First-principles data

crystal  space group  system  method  result  lab value
GeBi2Te4  R-3m  2D sheet, 2 layers  rev-vdW-DF2  average nearest-neighbor distance 3.042 Å; thickness between the outermost atoms 24.90 Å; mean interlayer d-spacing 13.86 Å  -
orthorhombic tin selenide  Pnma  2D sheet, 3 layers  rev-vdW-DF2  VBM depth below vacuum 4.56 eV  SnSe (orthorhombic (GeS-type, Pnma)): ionisation energy 4.92 eV ((100) face, XPS secondary cut-off)